Simulation summary

Task: estimate the MACE-MPA-0 (machine-learned potential) result for Co₆Fe₃AlIn₂ in #71.
Answer: atomic volume 12.8 A^3/atom

Task: estimate the mBEEF result for Zr2Ir2SiGe in Pmn21.
Answer: atomic volume 16.0 A^3/atom

Task: estimate the DFT (PBEsol) result for Ni₅PdSi₃ in #38.
Answer: atomic volume 11.3 A^3/atom

Task: estimate the r2SCAN meta-GGA result for Ti₂Mo₃Si₄ in #14.
Answer: atomic volume 14.7 A^3/atom

Task: estimate the r2SCAN meta-GGA result for Ag2Cu7 in Immm.
Answer: atomic volume 12.8 A^3/atom

Q: What does DFT (PBEsol) give for Ti₂CuAl₄ in #160?
A: The atomic volume is 15.5 A^3/atom.

Task: estimate the BLYP result for Ru₃Co₂RhAl₆ in #65.
Answer: atomic volume 13.6 A^3/atom

Q: What does PET-MAD-S 1.6 (machine-learned potential) give for VP4 in C2/c?
A: The atomic volume is 15.7 A^3/atom.

Task: estimate the HSE06 hybrid DFT result for MoAl3Cu2 in Imm2.
Answer: atomic volume 13.9 A^3/atom

Task: estimate the r²SCAN+SOC result for Sr₂CaIr in #62.
Answer: atomic volume 33.6 A^3/atom

Task: estimate the PET-OMat-S (machine-learned potential) result for TaWGe in #189.
Answer: atomic volume 16.2 A^3/atom

Q: What does DFT (PBEsol) give for Au₃Cu in #59?
A: The atomic volume is 15.7 A^3/atom.
Measurements on Au3Cu (Pm-3m) find a volume of 15.76 Å³/atom (diffraction).

Task: estimate the PET-OMat-S (machine-learned potential) result for VRu₃ in #221.
Answer: atomic volume 13.7 A^3/atom

Q: What does DFT (PBEsol) give for BaMg₂Ti₂O₇ in #35?
A: The atomic volume is 11.5 A^3/atom.

Q: What does PET-MAD-S 1.6 (machine-learned potential) give for HfTiTa₂Ge₂ in #107?
A: The atomic volume is 17.7 A^3/atom.

Task: estimate the MACE-MPA-0 (machine-learned potential) result for CrRh₃ in #187.
Answer: atomic volume 13.6 A^3/atom